DFT results

When TiRu2Zn [Fm-3m] is calculated with PBEsol, the mean atomic volume is 14 Å3/atom.

When NaLiLa2S4 [R-3m] is calculated with r²SCAN+rVV10, the mean atomic volume is 24 Å3/atom.

We ran r²SCAN+rVV10 on ZnCrO3 [P-1] and found that its mean atomic volume is 10 Å3/atom.

We ran r2SCAN on NaMn3B2O9 [C2/m] and found that its mean atomic volume is 10 Å3/atom.

We ran vdW-DF-cx on LiPt2Se3 [P-3m1] and found that its mean atomic volume is 20 Å3/atom.

In the lab, Pt2Sn3 (P63/mmc) shows a volume of 21.08 Å³/atom (diffraction). When Pt2Sn3 [P63/mmc] is calculated with r2SCAN, the mean atomic volume is 24 Å3/atom.

When LaHgF5 [P-6m2] is calculated with r2SCAN, the mean atomic volume is 15 Å3/atom.

When Sc3TiFe2Si4 [Cm] is calculated with r2SCAN, the mean atomic volume is 16 Å3/atom.

We ran r2SCAN on LuRh2Sb [Fm-3m] and found that its mean atomic volume is 17 Å3/atom.

When CeCu3Al6 [P-6m2] is calculated with PBE, the mean atomic volume is 17 Å3/atom.

We ran PBE on Al3C2N3 [Cm] and found that its mean atomic volume is 10 Å3/atom.

Experimentally, Nb (Im-3m) has a volume of 18.56 Å³/atom (diffraction). We ran PBE on columbium and found that its mean atomic volume is 18 Å3/atom.